Calculated properties

Formula  Symmetry  System  Method  Remark  Result  measured
strontium zinc oxide  No. 166  under biaxial strain of +2.4% in the (0001) plane, other dimensions fixed  HLE17  -  calculated min. direct gap 3.602 eV  SrZnO2 (Pnma): band gap 3.95 eV (nanostructure, optical absorption edge)
AgHg2GaTe4  No. 121  same cell size and shape as AgCd2GaTe4  HSEsol+SOC  -  calculated min. direct gap 0.196 eV  -
half-Heusler TiPtGe  No. 216  [001] axis strained uniaxially by +1%  DFT-HSE06  -  calculated min. direct gap 2.579 eV; strain energy 0.748 meV/atom; uniaxial stress (+ tensile, − compressive) 1.294 GPa  -
Sr2AgCuS4  C2/m  -  DFT-PBEsol  doubtful: the gap is so narrow that the bands may be crossed or inverted  calculated min. direct gap 0.556 eV  -
NaLiH4O2BrI  No. 6  at 8 gigapascals  DFT-PBEsol  -  calculated min. direct gap 4.252 eV  -
zinc-blende BeS  F-43m  +1.5% biaxial strain in the (001) plane  DFT-HSE06  -  calculated min. direct gap 6.737 eV  -
In2Al2PSb3  Pmm2  on the lattice of In2Al2AsSb3  DFT-PBEsol  -  calculated min. direct gap 0.283 eV  -
GaNbO4  C2/m  -0.75% biaxial strain in the (001) plane  DFT-HSE06  -  calculated min. direct gap 5.457 eV  -